First-principles data

We ran PBEsol+U+V on layered lithium iron dioxide (element: Fe) and found that its average linear-response Hubbard U is 5.54 eV, its mean extended Hubbard parameter V for metal–ligand pairs (linear response) is 0.84 eV and its fraction of d character at the top of the valence band in PBEsol+U+V is 14 %. We ran r2SCAN on CoRe7N2 (C2/m) (remark: the magnetic order is undecided) and found that its magnetization M is 0.00 μ_B/atom. When MnNa2CsO4 (I-42m) is calculated with r²SCAN+U, the formation energy from the elements is -1.77 eV/atom. We ran r2SCAN on Pd2MgDy (Fm-3m) and found that its average volume per atom is 18.8 Å³ per atom. When Hg2MnTeO6 (R-3) is calculated with HSE06, the magnetization M is 0.00 μ_B/atom. We ran PBEsol+U+V (U and V by linear response) on CoMoCl6 (C2) (element: Mo) and found that its largest atomic magnetic moment from PBEsol+U+V is 2.66 μ_B. We ran r2SCAN on Na2CrO4 (I-42d) and found that its average volume per atom is 15.1 Å³ per atom. When Na2CrO4 (Cmcm) is measured, the volume is 13.84 Å³/atom (diffraction). We ran r²SCAN+rVV10 on Pb2Sr5S2I10 (P3m1) and found that its average volume per atom is 40.0 Å³ per atom. We ran r2SCAN on CrNbVO6 (Cm) and found that its average volume per atom is 10.5 Å³ per atom. We ran HSEsol on MgRbSb (P-6m2) and found that its formation energy from the elements is -0.54 eV/atom. When antiperovskite InPr3N is calculated with PBE, the formation energy from the elements is -0.81 eV/atom. We ran PBE on Hf4V2O11 (C2/m) and found that its volumetric mass density is 7.24 g cm⁻³, its formation energy with respect to competing phases is 135 meV/atom, its atomization energy per atom is 7.14 eV/atom and its N(EF) is 0.21 per eV per atom. When CoSbOF5 (P2/c) is calculated with r²SCAN+U, the average volume per atom is 12.9 Å³ per atom. We ran r2SCAN on K2TiSe3 (Cmc21) and found that its calculated minimum direct band gap is 1.10 eV. We ran r2SCAN on Pt3Np2Si4 (P21/c) and found that its calculated electronic band gap is 0.00 eV. We ran r²SCAN+U on VO2 (vanadium(IV) oxide) (Cm) and found that its calculated minimum direct band gap is 0.20 eV. When VK3OS3 (Cmc21) is calculated with PBE, the volumetric mass density is 2.03 g cm⁻³, the formation energy with respect to competing phases is -15 meV/atom and the atomization energy per atom is 4.02 eV/atom. We ran PBEsol on RbPaSe3 (Pm-3m) and found that its average volume per atom is 32.4 Å³ per atom. When MnLi2SeS (I212121) is calculated with r2SCAN, the magnetization M is 0.00 μ_B/atom. We ran r2SCAN on Fe2Mn3O2F8 (P-421m) and found that its formation energy from the elements is -2.56 eV/atom. When FeSeI (I212121) is calculated with r2SCAN, the volumetric mass density is 4.48 g cm⁻³ and the atomization energy per atom is 3.09 eV/atom. We ran r2SCAN on InY4N5 (R-3m) and found that its calculated electronic band gap is 1.11 eV. We ran PBEsol+DMFT at 600 K with a fixed double counting, paramagnetic on CuNi5P (P4/mmm) (double counting: fixed, kelvin: 600) and found that its gap in the paramagnetic DMFT spectral function is 0.0 eV, its DMFT mass enhancement 1/Z is 1.5, its DMFT Sommerfeld coefficient per mole of formula units is 16.3 mJ/(mol K²), its maximum single-axis long-lived local moment of the paramagnetic phase from DMFT is 0.2 μ_B and its maximum root-mean-square z component of the instantaneous local moment in DMFT is 1.01 μ_B. We ran r2SCAN on C54 TiSi2 (Fddd) and found that its average volume per atom is 14.0 Å³ per atom. In experiments on it, the volume is 14.14 Å³/atom (diffraction).